Calculations on PdS₂V (No. 187) with PET-OMAD-S (machine-learned potential) yield a bulk modulus K of 120 GPa. With MACE-MPA-0 (machine-learned potential), we obtain for Zr2Ti4CrN7 (I4/mmm) (remark: not the ground state) a bulk modulus K of 231 GPa. With SevenNet-0 (machine-learned potential), we obtain for Ag2Al7 (P-31m) a bulk modulus K of 76 GPa. With r2SCAN, we obtain for Cu₄Ni₄Ru (No. 139) a bulk modulus K of 197 GPa. With r2SCAN, we obtain for CoTi₂W (No. 65) a bulk modulus K of 177 GPa. Calculations on NiRh₃ (No. 139) with PBEsol yield a bulk modulus K of 271 GPa. Calculations on Ir₃Ti (No. 194) with PET-MAD-S 1.6 (machine-learned potential) yield a bulk modulus K of 261 GPa. With CHGNet 0.3.0 (machine-learned potential), we obtain for ordered K₀.₅Na₀.₅H (No. 123) a bulk modulus K of 16 GPa. Calculations on In₆S₂Se₃Te (No. 156) with PET-OMat-S+D3(BJ) (machine-learned potential) yield a bulk modulus K of 28 GPa. Calculations on AsSc₃Se₂ (No. 12) with PET-MAD-S 1.6 (machine-learned potential) yield a bulk modulus K of 82 GPa. Calculations on rock-salt YTe (Fm-3m) with PBEsol yield a bulk modulus K of 69 GPa. In experiments on YTe (Fm-3m), the bulk modulus is 67 GPa (powder, high-pressure energy-dispersive XRD). Calculations on MoNbW₂ (No. 225) with PET-OMAD-S (machine-learned potential) yield a bulk modulus K of 250 GPa.